Calculated properties

Crystal & Space group & System & Method & Remark & Result & expt. \\
\hline
BiCa$_{4}$ISSe & I$\bar{4}$m2 & - & DFT-PBEsol & - & Debye temperature derived from elastic moduli 260.7 K & - \\
AlGaN$_{3}$Sc & P3m1 & under uniaxial strain of -0.5% in the [1$\bar{1}$00] direction & DFT-r2SCAN & - & E$_{strained}$ − E$_{unstrained}$ 0.326 meV per atom; σ (uniaxial, tension positive) -2.012 GPa & - \\
Ag$_{2}$HgS$_{3}$SeSn & Cm & under uniaxial strain of +2% in the [010] direction & DFT-PBEsol & - & average volume per atom 24.8 A^3/atom & - \\
Al$_{2}$NiRh & I$\bar{4}$m2 & - & DFT-HSE06 & - & average volume per atom 12.8 A^3/atom & - \\
Ag$_{4}$V$_{3}$ & P6/mmm & - & r2SCAN+SOC & - & average volume per atom 15.5 A^3/atom & - \\
SSb$_{2}$Y$_{3}$ & P$\bar{3}$m1 & - & MACE-MPA-0 (machine-learned potential) & - & lowest q = 0 optical phonon frequency ν$_{opt}$ (minus sign if imaginary) 76.84 1/cm & - \\
L12 TiCo3 & Pm-3m & +2.4% biaxial strain in the (110) plane, other dimensions held & PET-OMat-S (machine-learned potential) & - & lowest q = 0 optical phonon frequency ν$_{opt}$ (minus sign if imaginary) 150.9 1/cm & - \\
LuN$_{2}$OTa & Ima2 & - & SevenNet-0 (machine-learned potential) & - & lowest q = 0 optical phonon frequency ν$_{opt}$ (minus sign if imaginary) -25.46 1/cm & - \\
FeGaGe & P4/nmm & - & DFT-PBEsol & - & DOS within ~0.4 eV of E$_{F}$ 0.613 states/eV per atom; highest zone-center phonon frequency of the computed cell 306.7 1/cm & - \\
GeBiTe3 & R-3 & - & HSE06+D3(BJ) & - & average volume per atom 31.2 A^3/atom & - \\
Cl$_{2}$LaSe$_{2}$ & C2/m & - & HISS+SOC & - & theoretical energy band gap 0.96 eV & - \\
AlOSc$_{3}$ & Pm$\bar{3}$m & - & HISS+SOC & - & theoretical energy band gap 0.00 eV & - \\
CMgZr$_{3}$ & Pm$\bar{3}$m & - & BLYP & doubtful: it includes the strain energy of another functional's geometry & formation enthalpy -0.42 eV per atom & - \\
AgF$_{3}$Na$_{2}$ & Immm & - & DFT-PBEsol & - & directionally averaged hole effective mass (harmonic mean) 1.968 m₀; G$_{H}$ 19.61 GPa; Hill Young's modulus E$_{H}$ 52.56 GPa; VRH Poisson's ratio 0.340; longitudinal sound speed in the polycrystalline material 4.289 km/s & - \\
AlNbO$_{4}$ & Pnc2 & - & DFT (LDA) & - & theoretical minimum direct band gap 3.159 eV & - \\
As$_{2}$HfO$_{8}$Sr & P$\bar{3}$m1 & - & r2SCAN+D3(BJ) & - & conduction-band effective mass 0.51 m₀ & - \\
PdSb$_{3}$Ta$_{2}$ & P$\bar{4}$m2 & constrained to the Zr$_{2}$PdSb$_{3}$ lattice & DFT-r2SCAN & - & theoretical energy band gap 0.00 eV & - \\
LiTa$_{2}$ & P2$_{1}$/m & at 20 gigapascals & CHGNet 0.3.0 (machine-learned potential) & - & average volume per atom 14.8 A^3/atom & - \\
CaCdGa$_{3}$ & I$\bar{4}$m2 & - & DFT-PBEsol & - & elastic modulus C$_{33}$ 130.7 GPa; elastic modulus C$_{44}$ 35.22 GPa; VRH Poisson's ratio 0.262; longitudinal sound speed in the polycrystalline material 4.159 km/s; v$_{t}$ (polycrystal) 2.362 km/s; Debye temperature derived from elastic moduli 285.8 K & - \\
Sr4Ti3O10 & I4/mmm & +1% biaxial strain in the (001) plane, other dimensions held & DFT-PBEsol & - & E$_{strained}$ − E$_{unstrained}$ 2.937 meV per atom; mean biaxial stress (tension positive) 3.679 GPa & - \\
GeOSr$_{3}$ & Imma & - & HISS & - & theoretical energy band gap 0.70 eV & - \\
BaCdPt2Al & I-4m2 & - & AM05 & - & average volume per atom 21.9 A^3/atom & - \\
AlO$_{3}$Y & R$\bar{3}$ & - & r2SCAN+D3(BJ)-ATM & - & average volume per atom 11.2 A^3/atom & AlO3Y (P63/mmc): volume = 12.34 Å³/atom (diffraction) \\
GaInTe$_{2}$ & P3m1 & biaxially strained by -1.2% in the (0001) plane & rVV10 & without LO-TO splitting & top zone-centre optical mode 232 1/cm & - \\
CsScSe$_{2}$ & R3m & - & PET-OMat-S (machine-learned potential) & - & G$_{H}$ 21.20 GPa; Hill Young's modulus E$_{H}$ 53.49 GPa; elastic modulus C$_{11}$ 63.46 GPa; elastic modulus C$_{12}$ 23.23 GPa; elastic modulus C$_{13}$ 20.32 GPa; elastic modulus C$_{33}$ 83.01 GPa & - \\
Mg$_{5}$O$_{2}$Te$_{3}$ & I$\bar{4}$m2 & - & HISS & - & theoretical energy band gap 2.56 eV & - \\
HgSeSn & Cmme & - & DFT-PBEsol & without LO-TO splitting & top zone-centre optical mode 133 1/cm & - \\
GaMg$_{2}$Ti & P4/mmm & - & vdW-DF3-opt2 & - & average volume per atom 17.7 A^3/atom & - \\
Cd$_{2}$HgMgSe$_{4}$ & I$\bar{4}$2m & biaxially strained by +2.4% in the (001) plane & DFT (LDA) & - & average volume per atom 27.3 A^3/atom & - \\
BaSrIn2O6 & Fm-3m & - & SOGGA & - & formation enthalpy -1.78 eV per atom & - \\
Cs2Cu2Cl2IBr & Amm2 & +4.5% uniaxial strain along [001] & DD-RSH-CAM & - & theoretical minimum direct band gap 5.173 eV & - \\
AgCuHgS$_{4}$Sn & I$\bar{4}$ & - & DFT-r2SCAN & - & average volume per atom 22.9 A^3/atom & - \\